crystal & space group & case & theory & result & lab value \\
\hline
C$_6$H$_4$ClN$_3$ & P-1, no. 2 & - & PET-MAD-S 1.6+D3(BJ) (machine-learned potential) & volume 10.7 Å³ per atom & volume = 10.63 Å³/atom (100 K, diffraction) \\
Ca3WO6 & P21/c & +1.2% uniaxial strain along [100] & DFT (r2SCAN) & lattice constant a 5.611 Å; lattice constant b 5.810 Å; lattice constant c 9.741 Å; density 5.100 g/cm³; mean distance to the nearest neighbour 2.049 Å; shortest distance from W to its first shell of neighbours 1.925 Å & Ca3WO6 (P21/c): a = 5.54, b = 5.79 Å (powder XRD, on the paper's own axes) \\